* Sb4Se3Te3 (Pm): PBEsol0 calculated band gap Eg 1.29 eV [measured: Sb2Se1.5Te1.5 (alloy): optical gap 0.09 eV (optical properties)]
* Al3P2As (P3m1), -3.6% uniaxial strain along [0001]: DFT-PBE (remark: without LO-TO splitting) highest-frequency Γ mode without LO–TO splitting 445 cm-1
* wurtzite BAs: MACE-MPA-0 (machine-learned potential) bulk modulus 165 GPa [measured: BAs (cubic, F-43m): bulk modulus 142 GPa (single crystal)]
* CdZnS2 (P3m1), +1.2% biaxial strain in the (10-10) plane: PET-OMat-S (machine-learned potential) strain-induced change in total energy 2.054 meV/atom, half-trace of the in-plane stress tensor (compression negative) 1.186 GPa
* Pt2InP (Pmn21): DFT (LDA) calculated band gap Eg 0.00 eV
* BTiN2Cl (I-4m2), on the lattice of BZrN2Cl: GW (G0W0 from PBE) calculated minimum direct energy gap 2.105 eV
* Mg2MnSe3 (C2/m), -1% biaxial strain in the (100) plane: DFT-PBEsol magnetic moment per atom 0.00 μ_B/atom
* Ba2ZrSnO6 (P4/mmm): HSE06@PBE calculated minimum direct energy gap 4.883 eV [measured: BaZr0.5Sn0.5O3 (alloy, Pm-3m): band gap 4.2 eV (UV-vis diffuse reflectance at room temperature)]
* GaVC2 (Cm): PET-OMAD-S (machine-learned potential) bulk modulus 170 GPa
* Ga3BAs4 (R3m): DFT-PBEsol (remark: doubtful: so small a gap may close between the k-points) calculated band gap Eg 0.02 eV
* Ga2SeS, sheet: DFT-PBEsol (remark: without LO-TO splitting) highest-frequency Γ mode without LO–TO splitting 346 cm-1
* L12 TaCo3, at 1.5 GPa: EAM (force field) atomic volume 12.3 Å³/atom [measured: TaCo3 (Pm-3m) at ambient pressure: volume 12.36 Å³/atom (diffraction)]